{"compound": "AgNiSn", "space_group": "I4/mmm, tetragonal", "method": "DFT (r2SCAN)", "formation energy [eV/atom]": 0.1}
{"compound": "SbAl5P3As3", "space_group": "Cm", "method": "DFT (PBE)", "formation energy [eV/atom]": -0.4}
{"compound": "Pd4PbSi", "space_group": "Pmmn, orthorhombic", "method": "MACE-MPA-0 (machine-learned potential)", "formation energy [eV/atom]": -0.4}
{"compound": "Co2NCl", "space_group": "P3m1, trigonal", "method": "DFT (PBEsol)", "formation energy [eV/atom]": 0.0}
{"compound": "InAl5As6", "space_group": "P31m, trigonal", "method": "MACE-MPA-0+D3(BJ) (machine-learned potential)", "formation energy [eV/atom]": -0.4}
{"compound": "K5LiS3", "space_group": "P-62m, hexagonal", "method": "PBE+D3(BJ)", "remark": "doubtful: it includes the strain energy of another functional's geometry", "formation energy [eV/atom]": -1.1}
{"compound": "Sr3LaMn2O8", "space_group": "Amm2, orthorhombic", "method": "PBE+U", "formation energy [eV/atom]": -2.9}
{"compound": "sodium bismuth sulfide", "space_group": "R-3m, rhombohedral", "method": "rev-vdW-DF2", "formation energy [eV/atom]": -0.9}
{"compound": "TaNb2CN2", "space_group": "Immm, orthorhombic", "method": "DFT (PBEsol)", "formation energy [eV/atom]": -1.0}
{"compound": "ordered Hf0.5Zr0.5GeO4", "space_group": "Pmm2, orthorhombic", "method": "DFT (PBE)", "remark": "doubtful: it includes the strain energy of another functional's geometry", "formation energy [eV/atom]": -2.3}
{"compound": "Ta2Nb2VN5", "space_group": "Imm2", "method": "DFT (PBEsol)", "formation energy [eV/atom]": -1.2}
{"compound": "Ca3SSe2", "space_group": "P-6m2, hexagonal", "system": "ordering with P-6m2 symmetry, 25% of pairs unlike", "method": "PET-MAD-S 1.6+D3(BJ) (machine-learned potential)", "formation energy [eV/atom]": -2.4}
{"compound": "CoPtNi", "space_group": "P3m1", "method": "DFT (PBEsol)", "formation energy [eV/atom]": 0.0}
{"compound": "Zn4P3", "space_group": "R-3m", "method": "r²SCAN+rVV10", "remark": "doubtful: it includes the strain energy of another functional's geometry", "formation energy [eV/atom]": 0.1}
{"compound": "K2Fe21C6", "space_group": "Fm-3m", "method": "DFT (PBE)", "formation energy [eV/atom]": 0.4}
{"compound": "SrHf3O6", "space_group": "R32, rhombohedral", "method": "DFT (PBE)", "remark": "doubtful: it includes the strain energy of another functional's geometry", "formation energy [eV/atom]": -2.9}
{"compound": "HfRuTi2O8", "space_group": "C2/m, monoclinic", "method": "TPSS", "remark": "doubtful: it includes the strain energy of another functional's geometry", "formation energy [eV/atom]": -2.6}
{"compound": "δ′-NbN", "space_group": "P63/mmc", "system": "started as P63/mmc", "method": "DFT (r2SCAN)", "formation energy [eV/atom]": -1.3, "measured": "NbN (phase not stated): formation enthalpy -56.2 kcal/mol, or -1.22 eV/atom (298 K)"}
{"compound": "MoSiC2", "space_group": "P3m1", "method": "WC", "remark": "doubtful: it includes the strain energy of another functional's geometry", "formation energy [eV/atom]": 0.3}
{"compound": "Sr2TeO5", "space_group": "C2/c, monoclinic", "method": "DFT (PBE)", "remark": "doubtful: it includes the strain energy of another functional's geometry", "formation energy [eV/atom]": -1.9}
{"compound": "LuScO2Br2", "space_group": "P4mm, tetragonal", "method": "DFT (PBEsol)", "remark": "doubtful: it includes the strain energy of another functional's geometry", "formation energy [eV/atom]": -3.0}
{"compound": "Gd3Mn4Co7B4", "space_group": "Cmmm", "method": "PBE+U", "formation energy [eV/atom]": -0.3}
{"compound": "VNi2AlO6", "space_group": "R3, rhombohedral", "method": "BLYP", "remark": "doubtful: it includes the strain energy of another functional's geometry", "formation energy [eV/atom]": -2.0}
{"compound": "Pt4GeSi3", "space_group": "Pm", "method": "DFT (LDA)", "remark": "doubtful: it includes the strain energy of another functional's geometry", "formation energy [eV/atom]": -0.7}
{"compound": "PbGe2SiO8", "space_group": "P2", "method": "SCAN", "remark": "doubtful: it includes the strain energy of another functional's geometry", "formation energy [eV/atom]": -1.8}
{"compound": "B2NP", "space_group": "P3m1, trigonal", "method": "SCAN", "remark": "doubtful: it includes the strain energy of another functional's geometry", "formation energy [eV/atom]": -0.3}
{"compound": "Li4MnB2O6", "space_group": "Pnnm, orthorhombic", "method": "PBE+U", "formation energy [eV/atom]": -2.5}
{"compound": "Sc5Al2Sb7", "space_group": "C2/m, monoclinic", "method": "DFT (r2SCAN)", "formation energy [eV/atom]": -0.7}
{"compound": "MAX-phase Nb2CGa", "method": "SevenNet-0 (machine-learned potential)", "formation energy [eV/atom]": -0.6}
{"compound": "KLaZr2O6", "space_group": "Pmm2", "method": "DFT (PBEsol)", "formation energy [eV/atom]": -3.3}
{"compound": "Mg2CdZnO4", "space_group": "P3m1", "system": "P3m1 order with 10% unlike pairs", "method": "DFT (PBE)", "formation energy [eV/atom]": -1.9}
{"compound": "ditantalum nitride", "space_group": "P-31m, trigonal", "method": "PW91", "remark": "doubtful: it includes the strain energy of another functional's geometry", "formation energy [eV/atom]": -0.9, "measured": "formation enthalpy -270.7 kJ/mol (298.15 K, combustion bomb calorimetry)"}